## kesterite silver zinc tin sulfide
r2SCAN+rVV10 results
atomic volume: 22.6 Å^3/atom

## AsCsF7Sb in P1
DFT (r2SCAN) results
atomic volume: 19.6 Å^3/atom

## HBr (hydrogen bromide) in Cmc2_1
hybrid DFT (HSE06) results
atomic volume: 29.8 Å^3/atom
experiment: HBr (Fm-3m): volume = 23.89 Å³/atom (diffraction)

## IrMgSb in P6_3/mmc
r2SCAN+rVV10 results
atomic volume: 17.8 Å^3/atom

## BaO3Po in R-3c
hybrid DFT (HSE06) results
atomic volume: 16.9 Å^3/atom

## TaO2I in Imm2
r2SCAN+rVV10 results
atomic volume: 19.9 Å^3/atom

## Hf2MgMo in Fm-3m
DFT (PBEsol) results
atomic volume: 18.8 Å^3/atom

## AsBi2 in P-3m1
vdW-DF3-opt2 results
atomic volume: 32.6 Å^3/atom

## AlF7Si in Imma
DFT (r2SCAN) results
atomic volume: 11.7 Å^3/atom

## BHgN in Pma2
r2SCAN+rVV10 results
atomic volume: 16.4 Å^3/atom

## K2NiCl6 in Fm-3m
r2SCAN+rVV10 results
atomic volume: 23.5 Å^3/atom

## Sr2O(CO3) in Amm2
DFT (LDA) results
atomic volume: 14.2 Å^3/atom

## B4NbY in P6/mmm
DFT (r2SCAN) results
atomic volume: 10.4 Å^3/atom

## half-Heusler lithium zinc arsenide in F-43m
DFT (r2SCAN) results
atomic volume: 16.8 Å^3/atom

## Cl2FSc in Immm
r2SCAN+rVV10 results
atomic volume: 21.5 Å^3/atom

## HfIrSi in I4_1md
DFT (PBE) results
atomic volume: 17.5 Å^3/atom

## PI3 (phosphorus triiodide) in R-3
r2SCAN+rVV10 results
atomic volume: 38.6 Å^3/atom

## AuITe in P2_1/c
r2SCAN+rVV10 results
atomic volume: 33.9 Å^3/atom
experiment: volume = 32.36 Å³/atom (diffraction)

## AlGaO3 in R3m
hybrid DFT (HSE06) results
atomic volume: 9.5 Å^3/atom

## BaInOSb in Pmn2_1
DFT (r2SCAN) results
atomic volume: 28.6 Å^3/atom

## HfN6 in P63/m
DFT (r2SCAN) results
atomic volume: 13.6 Å^3/atom

## PtSSn in R3
r2SCAN+rVV10 results
atomic volume: 19.3 Å^3/atom

## GeLi in I4mm
DFT (r2SCAN) results
atomic volume: 17.0 Å^3/atom
experiment: GeLi (I41/a): volume = 17.23 Å³/atom (293 K, diffraction)

## Na2Se3Ti in C2/m
r2SCAN+rVV10 results
atomic volume: 22.1 Å^3/atom